DFT results

compound	space group	system	method	remark	result	lab value
cubic ReO3	-	-	PET-OMAD-S (machine-learned potential)	without LO-TO splitting	highest-frequency Γ mode without LO–TO splitting 710 cm-1	-
monoclinic HfTl2Cl2Br4	#12	-	r²SCAN	doubtful	reciprocal of the direction-averaged inverse hole effective mass 1.020 m_e	-
monoclinic NiPdAg3	#10	at p = 8 GPa	PBEsol	without LO-TO splitting	highest-frequency Γ mode without LO–TO splitting 265 cm-1	-
hexagonal InMn	#191	uniaxial [11-20] strain of -1%	PBEsol	-	computed bandgap energy 0.00 eV	-
In3Ga2Al2As7	R3m	-	BLYP	doubtful: the gap is so narrow that the bands may be crossed or inverted	computed bandgap energy 0.08 eV	-
LaIn2O4I	P4/mmm	-	AM05	doubtful: the cell is unstable against strain in DFT	second-order elastic constant C11 163.2 GPa; second-order elastic constant C12 74.70 GPa; second-order elastic constant C13 20.17 GPa; second-order elastic constant C33 69.55 GPa; second-order elastic constant C44 -38.13 GPa	-
tetragonal Hg4SSeTe2	#121	uniaxial [110] strain of +1.2%	Stillinger-Weber (force field)	-	average volume per atom 30.1 A^3/atom	-
triclinic Ag4S3O3	#1	-	PBEsol	-	frequency of the lowest Γ-point optical mode (negative values denote imaginary frequencies) 73.90 cm-1	-
monoclinic SnAgBaNaTe2S2	#5	-	PET-OMAD-S (machine-learned potential)	doubtful: the cell and its end members may not have kept one structure	alloy formation enthalpy from the I-4 parent compounds NaBaAgSnS4 and NaBaAgSnTe4 17.51 meV atom⁻¹	-
trigonal AlYN2	#156	(10-10) in-plane biaxial strain of -1%	r²SCAN	-	unit-cell edge length c 5.427 Å; density 4.235 g/cc; average nearest-neighbor distance 1.969 Å; minimum first-shell coordination distance d_min of Y 2.143 Å; d_max from Y to its first coordination shell 2.333 Å; perpendicular strain ε_⊥ along the (10-10) normal 1.048 %	-
orthorhombic Ta2MgO6	#44	-	HSE06	-	average volume per atom 12.0 A^3/atom	Ta2MgO6 (P42/mnm): volume 11.38 Å³/atom (diffraction)
orthorhombic AuAgRuV	#47	-	PBEsol	-	average volume per atom 14.9 A^3/atom	-
Sn6Se2Te3S	C2	-	SevenNet-l3i5 (machine-learned potential)	without LO-TO splitting	highest-frequency Γ mode without LO–TO splitting 170 cm-1	-
monoclinic CuBaSbSe3	#11	-	HSEsol	-	computed bandgap energy 1.36 eV	-
cubic Zn3SnTe4	#215	-	BLYP	-	mean density of states in a window of roughly ±0.2 eV centred on E_F 0.209 states/eV per atom	-
BaSi2	P63/mmc	on the lattice of SrSi2	AM05	-	mean density of states in a window of roughly ±0.4 eV centred on E_F 0.339 states/eV per atom	-